First-principles data

Task: estimate the the study of doping limits (r2SCAN+rVV10, against HSE06's band edges) result for AgHg₂InS₄ [Cm].
Answer: E_CBM − E_pin for n-type doping -0.12 eV and p-type pinning energy relative to the VBM 0.51 eV

Q: What does r2SCAN+rVV10 give for GaRbTe₂ [I4/mcm]?
A: The mass per unit volume is 5.08 g/cm3, the ΔE vs. competing phases is -56 meV per atom and the cohesive energy is 3.06 eV/atom.

Task: estimate the DFT-HSE06 result for double perovskite La₂NaO₆Ta.
Answer: calculated direct gap Eg^dir 5.85 eV and calculated SOC-corrected band gap 5.69 eV

Task: estimate the DFT-r2SCAN result for the (102) surface plane of Al₂Ir [Pnma].
Answer: workfunction 3.86 eV

Q: What does DD-r2SCANH with spin-orbit coupling give for BiNbO₄ [Pnna]?
A: The calculated bandgap energy is 4.62 eV.
Experiment gives it a band gap of 3.08 eV (powder, diffuse reflectance).

Q: What does r2SCAN+rVV10 give for Cd₆O₈Pd [Fm-3m]?
A: The cell volume per atom is 13.3 Å³ per atom.

Q: What does optB86b-vdW give for GeSe3 [P21/m]?
A: The interlayer slip barrier per unit area is 29.19 meV/Å² and the sliding energy barrier (higher value if there are two interlayer gaps) is 29.19 meV/Å².

Q: What does DFT-HSE06 give for Mo₆O₇₂ScY₃₅ [P1]?
A: The calculated SOC-corrected band gap is 3.63 eV.

Task: estimate the r2SCAN+rVV10 result for alpha-CoV2O6 [C2/m].
Answer: B0 91 GPa

Q: What does r2SCAN+rVV10 give for a neutral Al vacancy in InAlSb2 [P-4m2] (Al-rich)?
A: The defect formation energy is 2.73 eV.

Q: What does r2SCANh give for zincblende AsGa [F-43m]?
A: The cell volume per atom is 22.6 Å³ per atom.
As measured, it has a volume of 22.59 Å³/atom (diffraction).

Q: What does DFT-r2SCAN give for the (01-12) surface plane of OsTa₄ [R-3m]?
A: The surface energy is 2.98 J/m2.

Task: estimate the DFT-r2SCAN result for the (10-11) surface of CaNi4B [P6/mmm] (no spin).
Answer: surface energy 1.89 J/m2

Task: estimate the vdW-DF-cx result for GeMoO₂ [R-3m].
Answer: mass per unit volume 7.09 g/cm3, ΔE vs. competing phases 188 meV per atom and Fermi-level density of states 0.33 per eV per atom

Q: What does DFT (r2SCAN) give for O₄TiV₂ [Fd-3m] (start: r²SCAN)?
A: The band gap of the r2SCAN starting point for G0W0 is 0.87 eV.

Q: What does r2SCAN+U give for Mn3O4 [I41/amd]?
A: The mass per unit volume is 4.80 g/cm3 and the ΔE vs. competing phases is -57 meV per atom.
Measurements on Mn3O4 (I41/amd) find a density of 4.84 g/cm³ (hausmannite (alpha)).

Task: estimate the DFT-r2SCAN result for a neutral Al vacancy in Heusler AlMnPd₂ [Fm-3m].
Answer: total magnetic moment change ΔM upon vacancy formation 0.58 μ_B

Q: What does r2SCAN+rVV10 give for the (100) surface plane of Al₃₁Bi₁₆PdSb₁₆ [C2]?
A: The surface energy is 0.77 J/m2.

Task: estimate the r2SCAN0 result for ordered Hf₀.₀₆₂₅Zr₀.₉₃₇₅O₂ [P1].
Answer: mass per unit volume 6.41 g/cm3 and ΔE vs. competing phases 12 meV per atom

Task: estimate the DFT-r2SCAN result for TlAlTe2 [I4/mcm].
Answer: magnetization M 0.00 μB per atom

Q: What does DFT-HSE06 give for AlCuMg₂Se₄ [I-42m]?
A: The calculated bandgap energy is 2.72 eV.

Q: What does DFT-HSE06 give for Ag₁₆Hg₈MoO₃₂Si₇ [P2]?
A: The calculated bandgap energy is 0.00 eV.

Task: estimate the r2SCAN+U+rVV10 result for inverse spinel Fe₂MgO₄ [Imma].
Answer: mass per unit volume 4.55 g/cm3
Experiment gives Fe2MgO4 (cubic, Fd-3m) a density of 4.52 g/cm³.

Q: What does DFT-r2SCAN give for Cu₆In₆Na [Immm]?
A: The E_f is -0.07 eV/atom.

Task: estimate the DFT-r2SCAN result for Al₂Gd₃ [P4₂/mnm].
Answer: spin polarization P of the electric current (P < 0 for minority spin) 47 %, lowest intraband plasma frequency over all polarization directions 1.62 eV, intraband plasma frequency maximised over crystal directions 2.27 eV, resistivity–mean free path product 40.0 10⁻¹⁶ Ω m², best-axis ρλ product 30.5 10⁻¹⁶ Ω m² and ρλ along the worst axis 47.5 10⁻¹⁶ Ω m²

Q: What does r2SCAN+U give for the (110) surface plane of CrFeMgO₄ [Imma]?
A: The adsorption energy of H₂O at a cation site is -0.54 eV, the adsorption energy of NH₃ at a cation site is -0.65 eV and the H₂O adsorption energy minus NH₃ adsorption energy on a metal/metalloid cation is 0.10 eV.

Task: estimate the r2SCAN+U+rVV10 result for Ca₂Mo₃O₈ [P-1].
Answer: calculated bandgap energy 1.54 eV

Q: What does DFT-r2SCAN give for CHf₈N₇Zr₄ [R3m] (no spin)?
A: The cell volume per atom is 14.2 Å³ per atom.

Q: What does a search for surface states (r2SCAN) give for Ag2MoO4 [Fd-3m] (remark: may differ on a face or cut of like energy)?
A: The calculated extension of empty surface states into the gap from the conduction band edge is 0.00 eV, the calculated energy by which filled surface states extend into the bandgap is 0.09 eV and the calculated energy range of the band gap covered by surface states is 0.09 eV.

Q: What does DFT-HSE06 give for CGa₃N₃Si [P3m1]?
A: The calculated direct gap Eg^dir is 3.52 eV and the calculated SOC-corrected band gap is 3.52 eV.

Q: What does DFT-r2SCAN give for Ag₄Cu₈P₃RhS₁₆ [Cm]?
A: The mass per unit volume is 4.60 g/cm3, the ΔE vs. competing phases is 41 meV per atom and the cohesive energy is 3.60 eV/atom.

Q: What does DFT-r2SCAN give for the (02-21) surface plane of CoNi [R-3m]?
A: The workfunction is 4.70 eV.